Computed values

HSEsol run on cubic AgPd2Zn [Fm-3m, cubic] finished: cell volume per atom = 14.7 Å³/atom
PBEsol run on monoclinic CoGe2 [C2/m, monoclinic], +3% equibiaxial strain in (001) finished: DOS within ~0.2 eV of EF = 0.552 states/eV per atom, E_strain = 17.15 meV per atom, avg. in-plane stress (+ = tension) = 6.096 GPa
PBEsol run on alpha-PbO2, -0.8% [100] uniaxial strain finished: cell volume per atom = 13.7 Å³/atom; vs experiment: unstrained PbO2 (Pbcn): volume = 13.49 Å³/atom (diffraction)
GFN1-xTB (tight binding) run on monoclinic B4SbAsP2 [Pm, monoclinic] finished: theoretical lowest direct bandgap = 1.646 eV
SG4 run on monoclinic C4H9N5 [C2/c, monoclinic], -1.5% biaxial strain parallel to (001), zero out-of-plane strain (remark: doubtful) finished: harmonic mean of the directional hole effective masses = 3.379 m_0
r2SCAN run on monoclinic ordered Ba0.5Sr0.25Ca0.25Se0.75S0.25 [C2/m, monoclinic], C2/m site ordering, fraction of unlike pairs = 50% finished: harmonic mean of the directional hole effective masses = 0.555 m_0, energy difference ΔE with respect to the Pm ordered configuration = 8.747 meV per atom
MACE-MPA-0 (machine-learned potential) run on tetragonal Mo4CrSi3 [I4/mcm, tetragonal], -1% equibiaxial strain in (100) finished: cell volume per atom = 13.5 Å³/atom
r2SCAN run on CaIrFeP2 [I-4m2] finished: K0 = 118 GPa
HSE06 run on rhombohedral NiCo2HfO6 [R3, rhombohedral], +0.8% equibiaxial strain in (0001) finished: net magnetic moment μ = 0.20 μB per atom
HSE06 run on Sc2In3AlN6 [P3m1], +1.2% biaxial strain in the (0001) plane finished: ε⊥ (normal to the (0001) plane) = -0.542 %
HSE06 run on rhombohedral Sc4PtNi2Ga [R-3m, rhombohedral] finished: DOS within ~0.2 eV of EF = 0.494 states/eV per atom
HSE06 run on ordered SnSe0.5Te0.5, atomically thin sheet, in-plane strain: +2.4%, biaxial finished: electron affinity (EA) = 3.48 eV